| compound | symmetry | system | functional | remark | result | experiment |
|---|---|---|---|---|---|---|
| orthorhombic CoNi3Si8 | Pmmm | - | GGA-PBE | - | V/N 13.2 Å^3/atom | - |
| cubic perovskite BaTiO3 | - | at 4 gigapascals | GW (G0W0 from PBE) | - | calculated E_g (direct) 3.140 eV | BaTiO3 (Pm-3m) at ambient pressure: band gap 3.41 eV (thermal gap from high-temperature equilibrium conductivity (above 600 C), conductivity minimum vs PO2) |
| TaNbBi2 | Pc | - | HSE | doubtful: the step to a band edge, which was taken from another method's bands, may not hold here | calculated energy band gap 0.00 eV | - |
| rhombohedral ordered Si0.5Ge0.5 | R-3m | - | LAK | - | enthalpy of formation 0.03 eV/atom | - |
| Hf4Ni7Ge6 | Im-3m | - | MACE-MPA-0 (machine-learned potential) | - | Hill shear modulus 80.13 GPa; isotropic Young's modulus in the Voigt–Reuss–Hill (VRH) scheme 205.2 GPa; single-crystal elastic constant C11 266.5 GPa; single-crystal elastic constant C12 100.2 GPa; single-crystal elastic constant C44 78.18 GPa; Poisson's ratio ν_H in the Hill approximation 0.280 | - |
| orthorhombic Fe2MnPd3Ni2 | Amm2 | - | GGA-PBEsol | not the ground state | net magnetic moment μ 1.49 Bohr magnetons per atom | - |
| tetragonal Pb2CO3Br2 | P4/mbm | at 5 gigapascals | r²SCAN | - | electron effective mass 0.52 m_e | - |
| WMoSe2Te2 | P3m1 | - | rev-vdW-DF2 | - | V/N 22.8 Å^3/atom | - |
| orthorhombic PdPt2Ni2 | Imm2 | - | PET-OMat-S (machine-learned potential) | - | softest optical mode frequency at q = 0 (negative if unstable) 68.25 cm⁻¹ | - |
| MgO | - | - | PET-OMat-S (machine-learned potential) | - | Hill shear modulus 116.5 GPa; isotropic Young's modulus in the Voigt–Reuss–Hill (VRH) scheme 278.6 GPa; single-crystal elastic constant C11 271.4 GPa; single-crystal elastic constant C12 93.15 GPa; single-crystal elastic constant C44 139.4 GPa; Poisson's ratio ν_H in the Hill approximation 0.196 | shear modulus 131 GPa, Young's modulus 310 GPa (NaCl type, polycrystal), C11 297.8 GPa (single crystal, 300 K), C12 93 GPa (periclase, single crystal, 298 K), C44 156 GPa (cubic, single crystal, 298 K), Poisson's ratio 0.175 (cubic, polycrystal, 293 K) |
| tetragonal ScTaO4 | P-4m2 | - | GGA-PBEsol | doubtful | electron effective mass 0.64 m_e | - |
| rhombohedral GaMgInO4 | R3m | - | GGA-PBEsol | - | V/N 11.7 Å^3/atom | - |
| monoclinic La2FeCoO6 | C2/c | - | LAK | doubtful: it includes the strain energy of another functional's geometry | E − E(P-1 ordering) 29.51 meV atom⁻¹ | - |
| tetragonal SrHfZn2 | P4/mmm | - | DFT-LDA | - | near-Fermi-level density of states (DOS, window half-width ≈ 0.2 eV) 0.647 states/eV per atom | - |
| cubic MoOS | F-43m | shear strain of +5.4% between the [001] and [110] directions | PBE0@PBE | - | calculated energy band gap 2.51 eV | - |
| tetragonal W3CrO12 | P4/mmm | - | SevenNet-l3i5 (machine-learned potential) | - | bulk modulus B_0 159 GPa | - |
| tetragonal AuCuAl4 | I422 | ε_[001] = -1%, uniaxial | GGA-PBEsol | - | lattice parameter a 6.167 Å; c-axis lattice parameter 5.016 Å; density ρ 6.413 g/cc; mean NN distance 2.606 Å; smallest first-neighbour distance of aluminum 2.655 Å; first-shell Al bond distance (max.) 2.662 Å | - |
| cubic K2TlBiCl6 | Fm-3m | - | AM05 | - | hole effective mass (harmonic mean over directions) 0.199 m_e | - |
| hexagonal Er3Mn3Co8B4 | P6/mmm | - | GGA-PBE | - | enthalpy of formation -0.31 eV/atom | - |
| orthorhombic BaSrTiPbO6 | Pmm2 | +2.4% isotropic strain within the (001) plane | GGA-PBE | - | V/N 15.0 Å^3/atom | - |
| trigonal ordered Cd0.5Zn0.5Se | P3m1 | - | PET-OMAD-S (machine-learned potential) | - | V/N 25.2 Å^3/atom | - |
| wurtzite CdS | - | +1.2% isotropic strain within the (11-20) plane | GGA-PBEsol | - | ε_⊥ (normal to the (11-20) plane) -1.326 % | - |
| ideal β-cristobalite SiO2 | - | ε_[111] = -1.2%, uniaxial | GGA-PBEsol | - | lattice parameter a 7.422 Å; density ρ 1.952 g/cc; mean NN distance 1.605 Å; smallest first-neighbour distance of silicon 1.602 Å; first-shell Si bond distance (max.) 1.609 Å; mean transverse normal strain 0.332 % | unstrained SiO2 (beta cristobalite, Fd-3m): a = 7.16 Å; unstrained SiO2 (β-cristobalite (high), Fd-3m): density 2.2 g/cm³ (high-temperature phase) |
| CoPd | R-3m | +2% uniaxial strain along [0001] | MEAM (force field) | - | energy difference ΔE with respect to the unstrained lattice 5.222 meV atom⁻¹; applied uniaxial stress (σ > 0 for tension) 6.406 GPa | - |
| tetragonal CaSn2ZnO4 | I4mm | +1% isotropic strain within the (001) plane | PBE+D3(BJ) | - | ε_⊥ (normal to the (001) plane) -1.508 % | - |
| monoclinic ordered PbSe0.125Te0.875 | C2/m | - | DFT-LDA | - | V/N 31.4 Å^3/atom | - |
| GeSi13 | R3m | -2% biaxial strain in the (0001) plane | PET-OMAD-S (machine-learned potential) | - | energy difference ΔE with respect to the unstrained lattice 9.931 meV atom⁻¹; average in-plane stress (tensile positive) -4.016 GPa | - |
| trigonal Ti2Si3C5 | P3m1 | ε_[0001] = -0.5%, uniaxial | DFT-LDA | - | hole effective mass (harmonic mean over directions) 0.822 m_e; energy difference ΔE with respect to the unstrained lattice 0.276 meV atom⁻¹; applied uniaxial stress (σ > 0 for tension) -1.605 GPa | - |
| trigonal Cu2ScAlO4 | P-3m1 | - | GGA-PBE | - | density ρ 4.669 g/cc; mean NN distance 1.905 Å; lattice parameter a 3.065 Å; c-axis lattice parameter 11.50 Å; average of the 6 shortest interatomic distances from the Sc site 2.084 Å | - |
| Li4SrCS | P-6m2 | - | GGA-PBE | - | calculated energy band gap 0.28 eV | - |
| orthorhombic GeS | Pnma | -1.5% isotropic strain within the (100) plane | GLLB-SC | - | calculated E_g (direct) 1.574 eV | unstrained GeS (Pnma): smallest direct gap 1.59 eV (single crystal, 295 K, photoreflectance) |
| tetragonal KNaGa2Te4 | I422 | +2% axial strain along [110] at fixed cross-section | HSE | - | calculated energy band gap 1.12 eV | - |